Computed values

Formula  Method  Vickers hardness (empirical model) [GPa]  Speed of sound (longitudinal, polycrystalline) [km/s]  Polycrystalline transverse sound velocity [km/s]  Debye characteristic temperature from elastic data [K]  experiment
diamond-cubic germanium  PET-OMAD-S (machine-learned potential)  5.947  4.698  2.729  317.9  microindentation hardness 800 kgf/mm², or 7.85 GPa (single crystal), longitudinal speed of sound 5.295 km/s (cubic, 0 K), transverse speed of sound 3.18 km/s (298 K, quasi-isotropic), Debye temperature 374 K (compiled low-temperature limit)